DFT results

PBEsol gives a neutral Al_i center in In3Al3PAs5 (P1) (36-atom supercell, elemental reference states) (remark: doubtful) an E_f of 2.7 eV.
PET-MAD-S 1.6 (machine-learned potential) gives a neutral Pt_Al center (4-fold site) in ordered SrPt2Ga0.5Al1.5 (P-4m2) (30-atom supercell, elemental reference states) an E_f of 0.7 eV.
PBEsol gives Nb2GaC (R-3m) a density of states N(E) averaged over approximately EF ± 0.4 eV of 0.462 states/eV per atom.
PBEsol gives Pd2In (100) (Pnma) (5.6 Å thick film) a workfunction of 4.5 eV.
HSE06 predicts that a neutral Te_Hg center in RbHg2InTe4 (I222) (32-atom supercell, elemental reference states) (remark: doubtful: it includes the strain energy of another functional's geometry) has an E_f of 1.2 eV.
HSE06 gives V2Mo13 (001) (P-1) (12.7 Å thick film) a density of states N(E) averaged over approximately EF ± 0.2 eV of 0.535 states/eV per atom.
HSE06 predicts that RuNi2Cu (11-20) (P-6m2) (3.8 Å thick film) has a magnetic moment of 0.9 μ_B/atom.
r²SCAN gives TiPtCu4 (F-43m) a density of states N(E) averaged over approximately EF ± 0.4 eV of 0.475 states/eV per atom.
PBEsol gives scheelite SrWO4 (remark: doubtful: it relaxed to a cell whose proportions differ from the given one's by over 8%) a calculated largest spacing between adjacent energy levels near the Fermi level of 4.340 eV and a calculated HOMO-LUMO energy gap ΔEHL of 4.340 eV.
HSE06 gives Sc2Hf2Co3 (R-3m) a calculated bandgap of 0.0 eV.
WC predicts that a (100) film of HfO2 (about 7 Å thick, with Se for the outermost O) (remark: doubtful) has a workfunction of 3.9 eV.
PBEsol gives ordered Ba0.5Sr1.5LaO3 (C2) a volume of 17 Å³/atom.
HSE06 gives Zr2PtGe2 (P4/mbm) (remark: doubtful: the average over energy may be far from the value at the Fermi level itself, and can even change the other way) a density of states N(E) averaged over approximately EF ± 0.4 eV of 0.347 states/eV per atom.
PBEsol gives ZrFeNi2Pd2 (Imm2) (remark: doubtful: the cell and its end members may not have kept one structure) an enthalpy of mixing ΔH_mix from the F-43m end members ZrFeNi4 and ZrFePd4 of 0.805 meV per atom.
PBEsol gives the (100) surface of Al2BP3 (Imm2) (7.2 Å film) a specific surface energy of 1.0 J m⁻².
r²SCAN gives CaPdCuGa2 (100) (I-4m2) (6.4 Å thick film) a calculated bandgap of 0.0 eV.
r²SCAN+D3(BJ) gives RbSiH3 (001) (P21/m) (13.2 Å thick film) an E_vac − E_CBM of 2.1 eV.
vdW-DF-C09 gives NaAgCd2In2S6 (Pm) a volume of 25 Å³/atom.
PBEsol+SOC predicts that EuBi2O4Cl (P4/mmm) has a density of states N(E) averaged over approximately EF ± 0.4 eV of 0.613 states/eV per atom, a maximum local spin moment of 5.956 μ_B and a maximum absolute m_orb over all atomic sites of 0.901 μ_B.
PBEsol gives Hg3SSe2 (Cc) a calculated bandgap of 0.0 eV.
HSE06 predicts that a neutral V_Au center in SrAuSbSe3 (P21/m) (24-atom supercell, elemental reference states) (remark: doubtful: it includes the strain energy of another functional's geometry) has an E_f of 0.4 eV.
r²SCAN predicts that ThCr2Si2-type SrRh2As2 (101) (11.4 Å thick film) has a workfunction of 4.3 eV.
PBEsol predicts that ordered Ta0.8Nb0.2C (001) (I4/m) (6.7 Å thick film) has a density of states N(E) averaged over approximately EF ± 0.2 eV of 0.343 states/eV per atom.
PBEsol predicts that ordered Hg0.5Zn0.5O (11-20) (R-3m) (6.4 Å thick film) has an ionization potential (IP) of 5.8 eV.
HSE06 gives the (101) surface of WRh3Al2 (P4/mmm) (11.0 Å film) a density of states N(E) averaged over approximately EF ± 0.2 eV of 0.264 states/eV per atom.
HSE06 gives the (110) surface of Mg4Rh5Zn (P4/mmm) (4.3 Å film) a workfunction of 4.0 eV.
r²SCAN gives a neutral Mn_Pd center (site 1 of 5) in WMnPd14 (P4/mmm) (supercell size: 32 atoms) a density of states N(E) averaged over approximately EF ± 0.4 eV of 0.895 states/eV per atom, a spin polarisation in the vicinity of the Fermi level of -2.66 %, a total spin moment ms of the cell of 13.78 μ_B and a maximum local spin moment of 4.334 μ_B.
r²SCAN gives a neutral O interstitial in GeO2 (Pna21) (24-atom cell, O-rich) an E_f of 1.9 eV.
PBEsol predicts that a neutral P_i center in CuP2 (P21/c) (Cu-rich limit, 24-atom supercell) has an E_f of 2.9 eV.
MS0 gives Ti2Pd2Sn (10-11) (R-3m) (3.7 Å thick film) a workfunction of 3.8 eV.
r²SCAN predicts that YAg2In (110) (Fm-3m) (9.7 Å thick film) has a mean distance to the closest neighbouring atom of 2.977 Å, a slab thickness d between the centres of the outermost atoms of 7.573 Å and a minimum nearest-neighbour distance of 2.965 Å.
HSE06+D3(BJ) predicts that a Ga_Sn center (next to 6 S) in ordered SnS1.2Se0.8 (Cm) (1 of 10 replaced) has a calculated largest spacing between adjacent energy levels near the Fermi level of 1.285 eV and a calculated HOMO-LUMO energy gap ΔEHL of 0.000 eV. Experimentally, undoped SnS1.2Se0.8 (alloy, P-3m1) has a band gap of 1.71 eV (300 K, piezoreflectance).